{"formula": "Cd2GeSiAs4", "sg": "I-4", "xc": "HSE06", "min. optical phonon freq. at Γ (imag. as negative) [cm^-1]": 50.82}
{"formula": "AsIrO₄", "sg": "I4₁md", "xc": "rMS-RPBEl", "total magnetic moment per atom [Bohr magnetons per atom]": 0.04}
{"formula": "CaV2O6", "sg": "C2/m", "xc": "PBEsol", "bulk modulus B0 [GPa]": 24, "lab value": "bulk modulus = 49.1 GPa (powder, high-pressure synchrotron X-ray diffraction)"}
{"formula": "C₂MoSiTi₂", "sg": "P-6m2", "xc": "PET-MAD-S 1.6 (machine-learned potential)", "bulk modulus B0 [GPa]": 188}
{"formula": "thortveitite-type Cr₂O₇P₂", "xc": "r²SCAN", "remark": "not the ground state", "total magnetic moment per atom [Bohr magnetons per atom]": 0.73}
{"formula": "In₂LuZr₃", "sg": "P-3m1", "case": "on the lattice of HfZr3In2", "xc": "HSEsol", "computed energy gap [eV]": 0.00}
{"formula": "Ca6Se3TeS2", "sg": "C2/m", "xc": "HSE06", "computed lowest direct bandgap [eV]": 2.852}
{"formula": "Co₂Si₂V", "sg": "I4/mmm", "xc": "HSE06", "bulk modulus B0 [GPa]": 213}
{"formula": "Au₃In", "sg": "I4/mmm", "xc": "r²SCAN", "E_f [eV per atom]": -0.13}
{"formula": "AlCr₆Ge", "sg": "Pm-3", "xc": "HSE06", "average volume per atom [Å3/atom]": 11.5}
{"formula": "As₂NaO₇Y", "sg": "C2", "xc": "r²SCAN", "remark": "doubtful", "hole effective mass (harmonic mean over directions) [m0]": 3.691}
{"formula": "Ca₂PtSn", "sg": "P4/mmm", "xc": "HSE06", "remark": "doubtful: it includes the strain energy of another functional's geometry", "E_f [eV per atom]": -0.76}
{"formula": "cubic antiperovskite GeOSr₃", "xc": "MACE-MPA-0+D3(BJ) (machine-learned potential)", "highest zone-center phonon frequency of the computed cell [cm^-1]": 344.2}
{"formula": "AgPt", "sg": "P4/nmm", "case": "on the lattice of RuPt", "xc": "MACE-MPA-0 (machine-learned potential)", "remark": "without LO-TO splitting", "highest-frequency Γ mode without LO–TO splitting [cm^-1]": 232}
{"formula": "Ag₃NbSe₄", "sg": "P-43m", "xc": "r²SCAN", "CBM effective mass [m0]": 1.22}
{"formula": "CdO₄Zn₃", "sg": "P-4m2", "xc": "r2SCAN+D4", "remark": "doubtful", "one-third of the trace of the high-frequency dielectric tensor": 5.321, "directionally averaged long-wavelength refractive index": 2.307}
{"formula": "L12 AgPt₃", "sg": "Pm-3m", "xc": "HSEsol", "remark": "doubtful", "DOS near EF (about ±0.2 eV) [states/eV per atom]": 0.624}
{"formula": "Ag₂ScSi₂", "sg": "I4/mmm", "xc": "PBEsol", "bulk modulus B0 [GPa]": 117}
{"formula": "Al₆AsN₂P₂Sb", "sg": "P1", "xc": "PBEsol", "DOS near EF (about ±0.4 eV) [states/eV per atom]": 0.098}
{"formula": "MnSe", "sg": "Pmc2₁", "case": "on the lattice of MnS", "xc": "PBEsol+U", "total magnetic moment per atom [Bohr magnetons per atom]": 0.00}
{"formula": "rock-salt VC", "sg": "Fm-3m", "xc": "GW (G0W0@PBE)", "computed energy gap [eV]": 0.00, "lab value": "band gap = 0 eV (NaCl type, a metal, no gap)"}
{"formula": "C₄MoSi₂W", "sg": "P3m1", "xc": "SevenNet-0 (machine-learned potential)", "average volume per atom [Å3/atom]": 11.5}
{"formula": "Ba₂I₂SSe", "sg": "C2", "xc": "PBEsol+D3", "computed energy gap [eV]": 0.70}
{"formula": "GaCl2I", "sg": "P-1", "case": "at 2 GPa", "xc": "HSE06+D3", "remark": "without LO-TO splitting", "highest-frequency Γ mode without LO–TO splitting [cm^-1]": 424}